4H-Ge: theory against experiment

### Lattice constant a
| source | value | notes |
|---|---|---|
| r²SCAN | 4.004 Å | calculated |
| PBE | 4.072 Å | calculated |
| HSE06 | 4.012 Å | calculated |
| PBEsol | 4.009 Å | calculated |
| lab | 3.99 Å | 4-layer polytype, powder X-ray diffraction refinement |

### Lattice constant c
| source | value | notes |
|---|---|---|
| HSE06 | 13.16 Å | calculated |
| PBEsol | 13.14 Å | calculated |
| r²SCAN | 13.14 Å | calculated |
| PBE | 13.33 Å | calculated |
| lab | 13.107 Å | 4-layer polytype, powder X-ray diffraction refinement |